Computed values

antifluorite Li2Se (110) (12.8 Å thick film) was studied in HSE06@PBE, where its theoretical bandgap equals 4.00 eV.
Within HSE06 hybrid DFT, trigonal Hg3SeTe2 (11-20) (P3m1, #156) (9.1 Å thick film) is found to have a theoretical bandgap of 1.24 eV.
triclinic Zn6SeTe5 (P1, #1) was studied in r2SCAN meta-GGA, where its theoretical bandgap equals 1.69 eV.
Within r2SCAN meta-GGA, rhombohedral ordered Ga0.5Al0.5Sb (11-20) (R3m, #160) (8.8 Å thick film) is found to have a theoretical bandgap of 0.94 eV.
Within DFT (PBE), cubic Cu4OSe (110) (P-43m, #215) (13.2 Å thick film) is found to have a theoretical bandgap of 0.40 eV.
YAlIn2N4 (R-3m) was studied in HSE06 hybrid DFT, where its theoretical bandgap equals 2.67 eV.
Within GLLB-SC, tetragonal NbNO (110) (I4_1md, #109) (4.2 Å thick film) is found to have a theoretical bandgap of 2.66 eV. As measured, NbNO (P21/c) has a band gap of 2.1 eV (film).
Within HSE06@PBE, triclinic Na8TeSeO10 (P1, #1) is found to have a theoretical bandgap of 3.13 eV.
A two-dimensional crystal of rhombohedral CdCl2 (R-3m, #166) (layer count 3) was studied in r²SCAN+D4, where its theoretical bandgap equals 4.35 eV. In the lab, bulk CdCl2 (R-3m) shows a band gap of 6.4 eV (single crystal, near-normal-incidence reflectance).
cubic ThTl3 (Pm-3m, #221) was studied in r2SCAN meta-GGA, where its theoretical bandgap equals 0.00 eV. When it is measured, the band gap is 0 eV (a metal, no gap).
The (010) surface of M'-YTaO4 (P2/c) (5.5 Å film) was studied in HSE06@PBE, where its theoretical bandgap equals 6.57 eV. Experiment gives YTaO4 (P2/c) an optical gap of 5.1 eV (at an unstated temperature, from absorption and luminescence, on a powder).
monoclinic ordered Hf0.75Zr0.25S2 (P2/m, #10) was studied in HSE06@PBE, where its theoretical bandgap equals 1.69 eV.
Within HSE06@PBE, hexagonal AlInO3 (10-10) (P6_3/mmc, #194) (11.3 Å thick film) is found to have a theoretical bandgap of 2.94 eV.
wurtzite GaP (10-10) (6.7 Å thick film) was studied in PBE+D3(BJ)+SOC, where its theoretical bandgap equals 1.59 eV. When GaP (P63mc) is measured, the band gap is 2.19 eV (nanostructure, film, 10 K, photoluminescence excitation).
A two-dimensional crystal of monoclinic WTeS (C2/m, #12) (1-layer) was studied in PBE+D3(BJ), where its theoretical bandgap equals 1.35 eV.
Within DFT (PBE), monoclinic In2GaAlSb4 (010) (Cm, #8) (4.5 Å thick film) is found to have a theoretical bandgap of 1.10 eV.
Within PBE+D3, the (111) surface of Ag (Fm-3m) (9.4 Å film) is found to have a theoretical bandgap of 0.00 eV. In the lab, bulk Ag (Fm-3m) shows a band gap of 0 eV (a metal, no gap).
orthorhombic CaBi2 (110) (Cmcm, #63) (9.1 Å thick film) was studied in DFT (PBE), where its theoretical bandgap equals 0.00 eV. As measured, bulk CaBi2 (Cmcm) has a band gap of 0 eV (a metal, no gap).
A two-dimensional crystal of AlIn5TeSe3S2 was studied in HSE06@PBE, where its theoretical bandgap equals 2.22 eV.
Within DFT (PBE), Pb2ZrTiO6 (P4mm) is found to have a theoretical bandgap of 2.43 eV.
tetragonal Ti2VN3 (110) (I4/mmm, #139) (8.3 Å thick film) was studied in r²SCAN+rVV10, where its theoretical bandgap equals 0.00 eV.
orthorhombic Pb2OFCl (110) (Cmme, #67) (10.6 Å thick film) was studied in HSE06 hybrid DFT, where its theoretical bandgap equals 3.75 eV.
Within optB88-vdW, rhombohedral ordered PtS0.5Te0.5 (R3m, #160) is found to have a theoretical bandgap of 0.00 eV.
orthorhombic Ge2PBr (Pmn2_1, #31) was studied in DFT-LDA (remark: doubtful: the k-points may have missed a band edge, or a crossing of bands), where its theoretical bandgap equals 1.06 eV.